Calculated properties

CaFCl [P63/mmc] / GGA-PBE / lattice constant a 3.925 Å / lattice constant c 8.406 Å / density 2.799 g/cm³ / mean distance to the nearest neighbour 2.541 Å / shortest distance from F to its first shell of neighbours 2.266 Å / longest distance from F to its first shell of neighbours 2.266 Å
rutile SnO₂ [P4₂/mnm] / LDA (remark: without LO-TO splitting) / top optical phonon 744 cm⁻¹ [lab value: highest zone-centre phonon = 781 cm⁻¹ (Raman)]
La2MnSiO6 [P4/mmm] / GGA-PBE (remark: doubtful: it includes the strain energy of another functional's geometry) / energy of formation -2.77 eV per atom
WZ AlAs, -0.75% uniaxial strain along [1-100] / HSE / calculated smallest direct gap 2.571 eV [lab value: unstrained AlAs (F-43m): smallest direct gap = 3.0 eV (approximate)]
BaSr2Sn3O9 [P4/mmm], +3% biaxial strain in the (001) plane / HSE06@PBE / calculated smallest direct gap 3.035 eV
scandium oxide Sc₂O₃ [R3̄] / GGA-PBEsol / energy of formation -3.55 eV per atom [lab value: Sc2O3 (Ia-3): formation enthalpy = -1908 kJ/mol, or -3.956 eV/atom (298 K, Kubaschewski thermochemical tables)]
tin aluminum germanide SnAlGe₂ [Pmm2] / MACE-MPA-0 (machine-learned potential) / bulk modulus 64 GPa
vanadium molybdenum silicide VMoSi₂ [Pmmm] / LDA / density 6.407 g/cm³ / mean distance to the nearest neighbour 2.486 Å / lattice constant a 3.180 Å / lattice constant b 3.821 Å / lattice constant c 4.332 Å / mean distance from the Mo site to its 12 nearest neighbours 2.687 Å
Ga₃PAs₂ [Imm2] / PET-MAD-S 1.6 (machine-learned potential) / bulk modulus 67 GPa
Nb-Ga-Al compound Nb₄Ga₃Al [Pmmm] / GGA-PBEsol / energy of formation -0.28 eV per atom
GeSi₃O₈ [C2/m], -2.4% biaxial strain in the (001) plane, other dimensions held / SevenNet-0 (machine-learned potential) / energy relative to the unstrained cell 21.38 meV/atom / mean in-plane stress, positive in tension -17.19 GPa
Hf-Zr-W-Mo compound HfZrW₂Mo₂ [Imm2] / vdW-DF-C09 / volume 18.0 Å³ per atom
CuAlAsBr [I212121] / PET-OMAD-S (machine-learned potential) / volume 23.2 Å³ per atom
LiNbO3-type LiTaO₃, +2.4% biaxial strain in the (11-20) plane / GGA-PBEsol / mean electron mass 0.79 electron masses
CSi₁₁ [P3m1] / LDA (remark: doubtful: it includes the strain energy of another functional's geometry) / energy of formation 0.19 eV per atom
cadmium zinc sulfide CdZn₂S₃ [P3m1], +2.4% biaxial strain in the (0001) plane / PET-MAD-S 1.6 (machine-learned potential) / volume 22.1 Å³ per atom
cadmium mercury zinc telluride Cd₃HgZn₂Te₆ [P3m1] / Stillinger-Weber (force field) / elastic constant C44 15.94 GPa / Poisson's ratio (Hill average) 0.319 / longitudinal speed of sound in a polycrystal 3.406 km/s / transverse speed of sound in a polycrystal 1.755 km/s / elastic Debye temperature 184.4 K
Mn-Pt-Ni compound MnPtNi₂ [C2/m] / GGA-PBEsol / density of states within about 0.2 eV of the Fermi level 1.170 states/eV per atom / mean Fermi velocity 2.489 10⁵ m/s / spin polarisation near the Fermi level -46.88 % / largest spin moment on one atom 3.368 μB
Ti-Bi compound TiBi [P6₃/mmc] / r²SCAN / volume 23.9 Å³ per atom
NbTi5C2N2 [C2] / r²SCAN / density of states within about 0.2 eV of the Fermi level 0.581 states/eV per atom
Ag-Au compound AgAu₂ [Immm], -4.5% biaxial strain in the (001) plane, other dimensions held / revPBE / density of states within about 0.2 eV of the Fermi level 0.256 states/eV per atom / mean Fermi velocity 12.37 10⁵ m/s
scandium indium nitride ScInN₂ [R3̄m], -1.5% uniaxial strain along [0001] / r²SCAN / mean electronic relative permittivity 8.057
L12 Pd₃Fe [Pm3̄m], +1.2% biaxial strain in the (001) plane / GGA-PBE / volume 14.8 Å³ per atom
BaCaTi2O6 [Fm-3m] / r²SCAN (remark: doubtful) / hole mass (harmonic mean over directions) 1.174 m_e
hafnium zirconium tantalum nitride HfZrTaN₃ [P3m1] / GGA-PBE / energy of formation -1.46 eV per atom
magnesium cadmium zinc sulfide Mg₂CdZnS₄ [P3m1], on the lattice of Mg2CdZnSe4 / PW91 / hole mass (harmonic mean over directions) 0.553 m_e
PbSrTi2O6 [P4/mmm] / r²SCAN (remark: doubtful) / hole mass (harmonic mean over directions) 1.412 m_e
beta1-Ni₃Si / MACE-MPA-0 (machine-learned potential) / volume 10.8 Å³ per atom
SiSn [Fm3̄m], +0.75% biaxial strain in the (001) plane / GGA-PBE / density of states within about 0.2 eV of the Fermi level 0.550 states/eV per atom / mean Fermi velocity 12.54 10⁵ m/s / energy relative to the unstrained cell 1.534 meV/atom / mean in-plane stress, positive in tension 1.359 GPa
Fe-Co-Ni compound Fe₄Co₃Ni [Cmmm] / MACE-MPA-0 (machine-learned potential) / lowest optical phonon at the zone centre (negative if imaginary) 119.7 cm⁻¹
Ag₃MnI₆O₁₈ [P1̄] / r²SCAN / largest spin moment on one atom 3.790 μB
Li4In2GaAs [R-3m], +1.6% uniaxial strain along [11-20] / GGA-PBE / volume 18.4 Å³ per atom